Simulation summary

TPSS predicts that SnScN (P-6m2, hexagonal) (remark: doubtful: it includes the strain energy of another functional's geometry) has a ΔE$_{f}$ of -0.83 eV per atom.
DFT (r2SCAN) predicts that Cu$_{2}$GeTe$_{3}$ (Imm2, orthorhombic) (remark: without LO-TO splitting) has a highest optical phonon frequency at Γ of 219 cm-1.
TM gives orthorhombic AgCNS (Pnnm) (-3% biaxial strain in the (001) plane) (remark: doubtful: it relaxed to a cell whose proportions differ from the given one's by over 8%) a V/N of 18.5 Å3/atom. When unstrained AgCNS (Pnnm) is measured, the volume is 20.16 Å³/atom (diffraction).
TASK gives Co$_{2}$RuW (I-4m2, tetragonal) a magnetic moment of 0.73 μ_B/atom.
DFT (r2SCAN) gives In$_{2}$LiPtTi$_{2}$ (P-6m2, hexagonal) (on the lattice of Ti2PtPdIn2) a N(E) within ~0.2 eV of E$_{F}$ of 0.758 states/eV per atom, a ħω_p (directional average) of 3.456 eV, a basal-plane Drude plasma energy ħω_p of 2.015 eV, a Drude plasma frequency for light polarized along c of 5.264 eV, a bulk resistivity × MFP, directional mean of 13.69 10⁻¹⁶ Ω m² and an ab-plane ρ × λ of 36.02 10⁻¹⁶ Ω m².
SevenNet-l3i5 (machine-learned potential) gives Al$_{3}$RhRu$_{2}$ (Cmmm, orthorhombic) (on the lattice of Ru2NiAl3) (remark: without LO-TO splitting) a highest optical phonon frequency at Γ of 350 cm-1.
PET-OMat-S (machine-learned potential) predicts that SrLiSb (P4/nmm, tetragonal) (remark: without LO-TO splitting) has a highest optical phonon frequency at Γ of 348 cm-1.
PET-MAD-S 1.6 (machine-learned potential) gives ZrPdAuSn (F-43m) a V/N of 18.8 Å3/atom.